Simulation summary

DFT (PBEsol) gives SiO$_{2}$ [#180] a calculated E$_{g}$^dir of 5.655 eV. In experiments on SiO2 (P42/mnm), the optical gap is 8.75 eV (single crystal, 290 K, optical absorption threshold).

rev-vdW-DF2 predicts that GeBi4Te7 [P-3m1] (+3% biaxial strain in the (0001) plane) has a length of lattice vector a of 4.521 angstrom, a lattice constant c of 23.20 angstrom, a ρ$_{calc}$ of 7.285 g cm⁻³, a mean distance to the closest neighbouring atom of 3.114 angstrom, a shortest Bi–neighbor distance in the first coordination shell of 3.109 angstrom and a longest Bi–neighbour distance in the first coordination sphere of 3.301 angstrom. Experimentally, unstrained GeBi4Te7 (P-3m1) has a = 4.356, c = 23.928 Å (powder X-ray diffraction). Experimentally, unstrained GeBi4Te7 (hexagonal, P-3m1) has a density of 7.61 g/cm³.

DFT (PBE) predicts that TiO2-II [Pbcn] (+3% biaxial strain in the (010) plane, other dimensions held) (remark: without LO-TO splitting) has a highest Γ-point phonon frequency of 727 1/cm. In experiments on unstrained TiO2 (rutile, P42/mnm), the highest zone-centre phonon is 826 cm⁻¹ (Raman-active B2g mode).

DFT-LDA predicts that Pb6S3SeTe2 [C2/m] (+1% biaxial strain in the (100) plane) has a strain energy of 1.910 meV atom⁻¹ and a ⟨σ$_{∥}$⟩ (tension positive) of 1.093 GPa.

DFT (PBEsol) gives CoNiSi$_{2}$ [#123] (-3.6% equibiaxial strain in (100), other strain components zero) a mean distance to the closest neighbouring atom of 2.338 angstrom, a shortest Co–neighbor distance in the first coordination shell of 2.332 angstrom and a longest Co–neighbour distance in the first coordination sphere of 2.332 angstrom.

HSE06@PBE predicts that GaN [#42] has a calculated E$_{gap}$ of 1.90 eV. In experiments on GaN (hexagonal, P63mc), the band gap is 3.36 eV (300 K).

r2SCAN meta-GGA predicts that SrTiN$_{2}$ [#129] (external pressure of 15 GPa) (remark: doubtful) has an effective mass of electrons of 0.25 m_e.

PET-MAD-S 1.6 (machine-learned potential) predicts that Ge$_{3}$Si$_{3}$N$_{8}$ [#9] has a lowest zone-center optical phonon frequency (negative if imaginary) of 133.3 1/cm.

DFT (PBE) gives Zr$_{2}$GeSiO$_{8}$ [#82] (+0.8% strain applied along the [100] axis) a lattice constant c of 10.64 angstrom, a ρ$_{calc}$ of 5.444 g cm⁻³, a mean distance to the closest neighbouring atom of 1.803 angstrom, a shortest Si–neighbor distance in the first coordination shell of 1.675 angstrom, a longest Si–neighbour distance in the first coordination sphere of 1.677 angstrom and an average transverse strain of -0.262 %.

r2SCAN+rVV10 gives Sn$_{3}$SiC$_{2}$ [#156] ((0001) plane strained biaxially by -2.4%) a perpendicular strain ε$_{⊥}$ along the (0001) normal of -0.131 %.

DFT (PBEsol) gives NbTaO$_{4}$ [#119] a calculated E$_{gap}$ of 0.00 eV.

DFT (PBE) gives RuWMo$_{2}$ [#225] a near-Fermi-level density of states (DOS, window half-width ≈ 0.2 eV) of 1.337 states/eV per atom, a mean Fermi velocity ⟨v$_{F}$⟩ of 3.575 10⁵ m/s, a G$_{Hill}$ of 86.10 GPa, an aggregate Young's modulus Y (VRH) of 233.8 GPa, a stiffness matrix element C11 of 362.2 GPa and a stiffness matrix element C12 of 229.5 GPa.

DFT (PBEsol) predicts that TiPbCSn [#156] has a near-Fermi-level density of states (DOS, window half-width ≈ 0.2 eV) of 0.684 states/eV per atom, a spin polarization around the Fermi energy of 5.37 % and a largest atomic spin magnetic moment of 1.264 μ_B.

r2SCAN meta-GGA predicts that SrSnP [P4/nmm] has a V/N of 28.7 A^3/atom.

DFT (PBEsol) predicts that a sheet of InScSTe2 has a mean distance to the closest neighbouring atom of 2.738 angstrom, a separation of the outermost nuclei along the surface normal of 6.511 angstrom, a length of lattice vector a of 4.032 angstrom and a Sc-site bond length averaged over the 3 nearest neighbours of 2.513 angstrom.

DFT (PBE) predicts that Na$_{4}$Au$_{2}$SbAs [#38] ((100) plane strained biaxially by -0.75%) has a longest Au–neighbour distance in the first coordination sphere of 3.026 angstrom and a perpendicular strain ε$_{⊥}$ along the (100) normal of 0.643 %.

DFT (PBEsol) predicts that cubic perovskite SrTiO$_{3}$ has a ρ$_{calc}$ of 5.182 g cm⁻³, a mean distance to the closest neighbouring atom of 2.105 angstrom, a length of lattice vector a of 3.888 angstrom and a Ti-site bond length averaged over the 6 nearest neighbours of 1.944 angstrom. As measured, SrTiO3 (Pm-3m) has a density of 5.122 g/cm³ (293 K) and a = 3.905 Å (cubic perovskite, bulk).

DFT (PBEsol) gives NiB [#194] (in the RhB lattice) a near-Fermi-level density of states (DOS, window half-width ≈ 0.2 eV) of 0.643 states/eV per atom, a mean Fermi velocity ⟨v$_{F}$⟩ of 3.871 10⁵ m/s and a largest atomic spin magnetic moment of 0.000 μ_B.

DFT (PBEsol) predicts that LaNiGa2 [Cmmm] (+3.6% uniaxial strain along [010]) has a calculated E$_{gap}$ of 0.00 eV.

PBEsol+U gives NaMnO2 [P-1] a largest atomic spin magnetic moment of 3.810 μ_B. As measured, it has an ordered moment of 2.92 μB (for Mn, neutron powder diffraction).

rev-vdW-DF2 predicts that PtPdSe$_{4}$ [#14] (external pressure of 1.5 GPa) has a longest Se–neighbour distance in the first coordination sphere of 2.507 angstrom and a (V − V$_{0}$)/V$_{0}$ of -7.618 %.

DFT (PBEsol) gives BaK2S2 [P-3m1] a G$_{Hill}$ of 14.00 GPa, an aggregate Young's modulus Y (VRH) of 36.07 GPa, a stiffness matrix element C11 of 49.30 GPa, a stiffness matrix element C12 of 20.74 GPa and a stiffness matrix element C13 of 21.04 GPa.

PET-OMAD-S (machine-learned potential) gives GeSc$_{2}$Se$_{2}$Te$_{2}$ [#5] (Imm2 ordered phase) a V/N of 25.4 A^3/atom.

AM05 predicts that B1 RbCl (remark: doubtful) has a directional harmonic mean hole mass ⟨1/m$_{h}$*⟩⁻¹ of 1.901 m_e.

WC predicts that Sc$_{3}$InGa$_{2}$N$_{6}$ [#15] (remark: doubtful) has an effective mass of electrons of 0.59 m_e.

DFT (PBE) gives Sr$_{2}$TiBiO$_{6}$ [#123] a V/N of 14.5 A^3/atom.

MACE-MPA-0+D3(BJ) (machine-learned potential) gives alpha-NaCoO$_{2}$ a V/N of 9.6 A^3/atom.

PET-MAD-S 1.6 (machine-learned potential) gives SrPbS$_{3}$ [#160] a lowest zone-center optical phonon frequency (negative if imaginary) of -384.1 1/cm.

TPSS predicts that WP$_{2}$ [#36] (remark: doubtful: it includes the strain energy of another functional's geometry) has a formation enthalpy of -0.37 eV atom⁻¹.

HSE06@PBE predicts that LiTl$_{2}$Bi$_{3}$Se$_{6}$ [#12] ((010) plane strained biaxially by +0.75%) has a calculated E$_{g}$^dir of 1.117 eV.

DFT (PBEsol) gives Rb$_{2}$LuAgI$_{6}$ [#225] a ρ$_{calc}$ of 4.983 g cm⁻³, a mean distance to the closest neighbouring atom of 3.174 angstrom, a length of lattice vector a of 11.74 angstrom and a Rb-site bond length averaged over the 12 nearest neighbours of 4.152 angstrom.

PET-MAD-S 1.6 (machine-learned potential) gives PbGe$_{11}$ [#156] a V/N of 24.5 A^3/atom.